Computed values

Q: What does HSE06@PBE give for the (001) face of ordered Hf0.5Zr0.5O2 in P21/c (8.0 Å thick)?
A: The ionisation energy is 7.5 eV.

Measurements on WS2 (R3m) find an ionisation energy of 5.74 eV (film, 1 layer).
Task: estimate the rev-vdW-DF2 result for a two-dimensional crystal of 3R-WS2 (number of layers: 2) (remark: doubtful).
Answer: ionisation energy 5.4 eV

Q: What does r²SCAN give for the (001) face of ordered Ge0.5Sn0.5O2 in P21/c (7.7 Å thick)?
A: The ionisation energy is 7.5 eV.

Task: estimate the PBEsol result for Nb_W in a sheet of Cl2 Cu2 P2 W1 (1-in-4 replacement) (remark: doubtful).
Answer: ionisation energy 4.4 eV

Task: estimate the PW91 result for the (11-20) surface of GaAlP2 in R3m (7.7 Å film).
Answer: ionisation energy 5.6 eV

Task: estimate the r²SCAN result for the (110) face of B3 AlP (15.5 Å thick).
Answer: ionisation energy 6.0 eV

Task: estimate the LDA result for the (110) surface of 3C-SiC in F-43m (12.4 Å film, hydrogen-capped).
Answer: ionisation energy 5.2 eV

Q: What does PBE give for Te_Se^{×} in a sheet of Bi1 Sb1 Se1 Te2 (35-site supercell) (remark: doubtful)?
A: The ionisation energy is 5.2 eV.

Q: What does PBE+D3 give for a two-dimensional crystal of Bi2 Sb4 Se6 Te3 in C2/m (number of layers: 2)?
A: The ionisation energy is 5.2 eV.

Q: What does PBE give for the (001) face of La1 Nb1 O4 in I41/a (5.9 Å thick)?
A: The ionisation energy is 6.8 eV.

Task: estimate the PBE result for a two-dimensional crystal of Hf2 S6 Zr1.
Answer: ionisation energy 6.3 eV

Q: What does PBEsol give for the (11-20) surface of CdZnSSe in R3m (8.0 Å film)?
A: The ionisation energy is 5.8 eV.

Task: estimate the r²SCAN result for the (11-20) face of Na1 P1 Sn1 in P63mc (7.7 Å thick).
Answer: ionisation energy 3.8 eV

Task: estimate the PBEsol result for the (100) face of Lu4 O1 S5 in C2 (4.9 Å thick).
Answer: ionisation energy 5.4 eV

Task: estimate the PBEsol result for the (11-20) face of Ga1 Li1 Te2 in R3m (6.5 Å thick).
Answer: ionisation energy 5.4 eV

Q: What does PBEsol give for the (001) face of β-SnF2 in P212121 (8.2 Å thick)?
A: The ionisation energy is 5.8 eV.

Q: What does LDA give for a sheet of NiBr2 in R-3m (2 layers)?
A: The ionisation energy is 6.0 eV.

Task: estimate the HSE06@PBE result for the (001) face of H1 Li4 N1 in I41/a (7.4 Å thick).
Answer: ionisation energy 3.2 eV

Q: What does LDA give for the (001) face of I2 Pb1 in P42/mnm (7.1 Å thick)?
A: The ionisation energy is 5.9 eV.

Q: What does HSE06 give for the (11-20) face of K1 S2 Y1 in R-3m (6.1 Å thick)?
A: The ionisation energy is 4.9 eV.

In the lab, MoS2 (2H monolayer, P63/mmc) shows an ionisation energy of 6.02 eV (monolayer, UPS).
Task: estimate the LDA result for a sheet of 3R-MoS2 in R3m (3 layers) (remark: doubtful).
Answer: ionisation energy 5.3 eV

Task: estimate the HSE06@PBE result for the (100) face of La1 O8 Si2 Ta1 in I-4m2 (6.9 Å thick).
Answer: ionisation energy 8.4 eV

Q: What does LDA give for a sheet of MoAsF in R3m (1 layer) (remark: doubtful)?
A: The ionisation energy is 6.0 eV.

Task: estimate the PBEsol result for a two-dimensional crystal of Bi2 Ge1 S2 Te2 (remark: doubtful).
Answer: ionisation energy 5.2 eV